Pd2MnSn (Fm-3m) | DFT (r2SCAN) | local spin moment on Mn 4.21 μ_B [experiment: ordered moment 4.23 μB (for Mn, magnetic and neutron diffraction study)]
corundum-type Ti2O3 (R-3c) | vdW-DF2 | a-axis length 5.199 Å | lattice constant c 14.125 Å [experiment: a = 5.14, c = 13.66 Å (corundum)]